| Compound | Space group | Case | Method | Remark | Result | measured |
|---|---|---|---|---|---|---|
| Nb2Co3Zn2 | #166 | (0001) surface plane, 12.6-Å-thick slab | DFT-PBEsol | - | density of states within about 0.2 eV of the Fermi level 0.547 states/eV per atom; spin polarisation near the Fermi level 20.54 %; largest spin moment on one atom 0.636 μB | - |
| CaMgS2 | - | (001) thin film, thickness t ≈ 8 Å (ordered-cell indices), Mn substitution at the outermost Mg sites | DFT-HSE06 | - | calculated band gap 3.13 eV | - |
| YbPd2 | #227 | - | SevenNet-l3i5 (machine-learned potential) | - | volume 18.8 Å³ per atom | - |
| Hf3Co2Zn3 | P-62m | - | DFT-PBEsol | - | lowest optical phonon at the zone centre (negative if imaginary) 84.05 cm⁻¹ | - |
| Sb2S2Te | R3m | sheet, 3 layers | SevenNet-0+D3(BJ) (machine-learned potential) | - | cleavage energy 0.42 J/m² | - |
| NbRh | #123 | vanadium-for-Nb substitution, substitution level 1/16 | DFT-r2SCAN | - | density of states within about 0.4 eV of the Fermi level 0.815 states/eV per atom | - |
| Ti2Ta2NbRu5 | P4/mmm | (101) surface, 12.0 Å film | DFT-r2SCAN | - | work function 3.76 eV | - |
| Nb2MoReSe8 | Pmm2 | neutral Re-on-Se antisite (site 2 of 4), 24-atom cell | GFN1-xTB (tight binding) | doubtful: it relaxed to a cell whose proportions differ from the given one's by over 8% | density of states within about 0.4 eV of the Fermi level 0.607 states/eV per atom | - |
| Zn2In3 | #194 | - | r2SCAN+SOC | - | density of states within about 0.4 eV of the Fermi level 0.350 states/eV per atom | - |
| TiNbMoZn | #99 | - | SevenNet-l3i5 (machine-learned potential) | - | volume 16.3 Å³ per atom | - |
| Ga4N2PAs | #8 | (0 1 0) surface plane, 3.5-Å-thick slab | DFT-PBEsol | - | calculated smallest direct gap 2.156 eV | - |
| CaBi | - | (10-10) thin film, thickness ≈ 13 Å, Ba substituted for the outermost Ca | SG4 | - | calculated band gap 0.00 eV | - |
| SrAu5Ga | #119 | (1 0 0) surface plane, 7.1-Å-thick slab | DFT-r2SCAN | - | density of states within about 0.2 eV of the Fermi level 0.286 states/eV per atom | - |
| MoCr | - | (110) thin film, thickness ≈ 10 Å, W substituted for the outermost Cr | WC | - | density of states within about 0.2 eV of the Fermi level 0.902 states/eV per atom | - |
| palmierite-type Ba3Nb2O8 | - | - | DFT-HSE06 | - | calculated widest gap near the Fermi level 6.142 eV; calculated gap between filled and empty levels 6.142 eV | - |
| tantalum disulfide | #12 | - | rVV10 | - | volume 20.2 Å³ per atom | TaS2 (Fmm2): volume = 35.06 Å³/atom (diffraction) |